Computed values

Calculations on CdSnS2 (space group P4/mmm) with PBEsol yield an atomic volume of 21.6 Å^3/atom.
In the lab, unstrained Pt1 Sn4 (Ccce) shows a volume of 23.39 Å³/atom (diffraction). Calculations on Pt1 Sn4 (space group #68) ((001) in-plane biaxial strain of -0.75%) with MACE-MPA-0 (machine-learned potential) yield an atomic volume of 24.3 Å^3/atom.
With PBEsol, we obtain for Cs2PtSi2 (space group P-3m1) an atomic volume of 43.0 Å^3/atom.
With LDA, we obtain for In4SbP3 (space group P-43m) an atomic volume of 26.8 Å^3/atom.
With PET-OMat-S (machine-learned potential), we obtain for Al2 Ga1 In1 N4 (space group #156) an atomic volume of 12.2 Å^3/atom.
Calculations on Co1 Cr3 Fe2 O8 (space group #8) with PBE+U yield an atomic volume of 11.0 Å^3/atom.
With PBE+D3(BJ), we obtain for Al1 Ga1 Sb2 (space group #115) an atomic volume of 29.0 Å^3/atom.
When unstrained SiO2 (C2221) is measured, the volume is 15.08 Å³/atom (diffraction). Calculations on orthorhombic tridymite (SiO₂) (space group #20) ((100) in-plane biaxial strain of -1.6%) with Vashishta (force field) yield an atomic volume of 14.0 Å^3/atom.